{"compound": "Si: silicon with 1 B and 3 O added, and 1 Si removed, in charge state −1, structure d5ddd0", "method": "Our DFT code (PBEsol)", "E − E_initial [eV]": -0.18}
{"compound": "LiCo2O4", "space_group": "P2/m, no. 10", "method": "r2SCAN+U", "formation energy [eV/atom]": -1.4}
{"compound": "CoCuGa3", "space_group": "P-3m1", "method": "DFT-r2SCAN", "atomic volume [Å^3/atom]": 14}
{"compound": "HgAl2Te4", "space_group": "I-4, no. 82", "method": "r2SCAN+rVV10", "atomic volume [Å^3/atom]": 32}
{"compound": "(0001) AuSn2 surface", "space_group": "P63mc, no. 186", "method": "r2SCAN+rVV10", "surface energy γ [J/m²]": 0.5}
{"compound": "TcAlGe", "space_group": "Fdd2, no. 43", "method": "DFT-r2SCAN", "formation energy [eV/atom]": -0.4}
{"compound": "Be(OH)2", "space_group": "Aea2", "method": "DFT-HSE06", "calculated Eg (direct) [eV]": 7.61}
{"compound": "GaSb doped with zinc (10^20.62 cm⁻³) and tellurium (10^20 cm⁻³) at a growth temperature of 700 °C and an anion share of 0.9", "method": "HSE (33% exact exchange) defect energies in mass action", "log₁₀ of the valence-band hole concentration in cm⁻³": 20.44, "log10 of the compensating charge concentration in cm⁻³": 19.75, "log10 of the solubility limit in cm⁻³": 20.73, "chemical potential excess over saturation [eV]": -0.0173}
{"compound": "K2LiTlCl6", "space_group": "Fm-3m, no. 225", "method": "DFT-HSE06", "calculated Eg (direct) [eV]": 2.96}
{"compound": "GdOI", "space_group": "P4/nmm, no. 129", "method": "r2SCAN+rVV10", "E_exf [meV/Å²]": 16.2}
{"compound": "AlInAs2 on Al3GaAs2Sb2 at −2% strain, cation first", "method": "DFT-PBEsol", "magnitude of the barrier strain [%]": 1.54}
{"compound": "SrSI", "space_group": "P21/c, no. 14", "method": "rev-vdW-DF2", "atomic volume [Å^3/atom]": 31}
{"compound": "20 µm thick 3C-C layer with a doping concentration of 2 × 10¹⁵ cm⁻³", "method": "Quantum ESPRESSO (PBE)", "remark": "an upper limit", "log₁₀ tunnelling current density at breakdown [A/cm²]": -20}
{"compound": "ErFe2B2", "space_group": "I4/mmm, no. 139", "method": "DFT-r2SCAN", "theoretical density [g/cm^3]": 8.81, "ΔE vs. competing phases [meV per atom]": 35, "density of states at the Fermi level [per eV per atom]": 0.29}
{"compound": "niobium-doped WSe2 with a dopant concentration of 10^19.6 cm⁻³, grown at 1100 °C and anion share 0.3", "method": "HSE06 defect energies with mass action", "remark": "an upper limit", "log10 of the compensating charge concentration in cm⁻³": 12}
{"compound": "PtGa", "space_group": "P213, no. 198", "system": "compare: structure", "method": "DFT-PBEsol", "PBEsol band gap [eV]": 0.00, "experimental value": "band gap 0 eV (B20, a metal, no gap)"}
{"compound": "Pb4PtTi3O12", "space_group": "I4mm, no. 107", "method": "DFT-r2SCAN", "net magnetization [μB per atom]": 0.0}
{"compound": "Ba3Sb2O3", "space_group": "P63mc, no. 186", "method": "DFT-r2SCAN", "atomic volume [Å^3/atom]": 27}
{"compound": "layer of Pt3Pd on the (111) face of iridium (strain +0.8%, temperature 90 °C)", "method": "RPBE harmonic vibrations", "metal–adsorbate stretching frequency of CO adsorbed atop [1/cm]": 474}
{"compound": "lithium titanyl phosphate", "space_group": "P21/c, no. 14", "method": "DFT-r2SCAN", "net magnetization [μB per atom]": 0.0}
{"compound": "(1 0 1) LaY surface", "space_group": "P4/nmm, no. 129", "method": "DFT-PBE", "work function Φ [eV]": 3.0}
{"compound": "BaMgBiF", "space_group": "P4/nmm, no. 129", "method": "DFT-r2SCAN", "atomic volume [Å^3/atom]": 27}
{"compound": "Y2RuIn", "space_group": "P4/mmm", "method": "r2SCAN+rVV10", "theoretical density [g/cm^3]": 7.15, "ΔE vs. competing phases [meV per atom]": -35, "cohesive energy Ec [eV/atom]": 5.03, "density of states at the Fermi level [per eV per atom]": 0.40}
{"compound": "Li2BaSiSe4", "space_group": "I-42m, no. 121", "method": "DFT-r2SCAN", "theoretical density [g/cm^3]": 4.06, "ΔE vs. competing phases [meV per atom]": -13, "cohesive energy Ec [eV/atom]": 3.92, "experimental value": "density 4.16 g/cm³ (tetragonal, calculated from X-ray cell)"}
{"compound": "WC on 2.8 nm HfO2 and 0.4 nm SiO2", "method": "Our DFT code (r2SCAN)", "threshold voltage Vth [V]": -0.172, "log₁₀ of the gate current density Jg [A/cm²]": -4.36, "effective work function φ_eff [eV]": 4.03}
{"compound": "Ba2CuFeO5", "space_group": "Pmmm, no. 47", "method": "r2SCAN+U", "calculated energy band gap [eV]": 0.0}
{"compound": "silver bismuth tetraiodide", "space_group": "P2/m, no. 10", "method": "DFT-HSE06", "calculated Eg (direct) [eV]": 1.89, "experimental value": "AgBiI4 (alloy, Fd-3m): smallest direct gap 1.8 eV (film, UV-vis absorption)"}
{"compound": "PbFCl-type calcium hydride chloride", "method": "DFT-r2SCAN", "formation energy [eV/atom]": -1.7, "experimental value": "formation enthalpy -504.2 kJ/mol (at 298 K)"}
{"compound": "Na8AuSc7O16", "space_group": "C2/m, no. 12", "method": "DFT-r2SCAN", "net magnetization [μB per atom]": 0.0}
{"compound": "Sr2MgF6", "space_group": "C2/c, no. 15", "method": "DFT-r2SCAN", "atomic volume [Å^3/atom]": 15}
{"compound": "boron oxyfluoride", "space_group": "Pca21, no. 29", "method": "DFT-r2SCAN", "formation energy [eV/atom]": -2.8, "experimental value": "B3O3F3 (phase not stated): formation enthalpy -2454 kJ/mol (298.15 K, solution calorimetry)"}
{"compound": "threefold vacancy beside Ta and Sc in HfO2 at Δμ(O) = −1.6 eV", "method": "DFT-HSE06", "remark": "Fermi level 2 eV below the conduction edge", "ΔE_form [eV]": 4.36}